First-principles data

VP<sub>2</sub> (space group No. 12) by r2SCAN, quasi-harmonic to first order -> α<sub>V</sub>/3 at 300 K (r2SCAN) 7.1 ppm/°C, linear thermal expansivity α averaged from 300 K to 1000 K using the r2SCAN meta-GGA 8.1 ppm/°C, r2SCAN Grüneisen parameter γ at 300 K 1.30, (∂P/∂T)_V at 300 K (r2SCAN) 3.29 MPa/K
Zn4O3S (space group Pmn21) by derived from G0W0@HSE06 -> G0W0 correction to the HSE06 band gap 0.79 eV
CoNiSi4 (space group P4/mmm) by derived from r2SCAN and from the RPA on formation and cohesion (on r2SCAN's orbitals) -> shift in formation energy E<sub>f</sub> on going from DFT to RPA 0.094 eV/atom
calcite-type FeBO<sub>3</sub>, element: Li by r2SCAN+U -> mean binding energy of lithium atoms in the host's interstices 2.47 eV, average open-circuit voltage (OCV) for Li insertion 2.47 V, volume expansion upon Li insertion 29.7 %, energy above the convex hull of competing phases when fully loaded with lithium -1 meV/atom
Cs<sub>2</sub>Cu(SO<sub>4</sub>)<sub>2</sub>·6H<sub>2</sub>O Tutton's salt by r2SCAN+U+rVV10 (remark: the magnetic order is undecided) -> largest local moment 0.79 μ_B, μ<sub>0M</sub> 0.03 T, energy gain of the FM state over the most stable alternative spin configuration 0.0 meV per magnetic atom
M-type hexaferrite BaFe<sub>12</sub>O<sub>19</sub> by r2SCAN+U -> mean atomic volume 11.0 Å^3/atom [experiment: volume 10.75 Å³/atom (diffraction)]
Tl<sub>4</sub>Sn (space group No. 166) by r2SCAN+rVV10 -> enthalpy of formation 0.04 eV/atom
ordered AgGaSe<sub>1.5</sub>S<sub>0.5</sub> (space group No. 5) by DFT-r2SCAN -> theoretical band gap E<sub>g</sub> 1.08 eV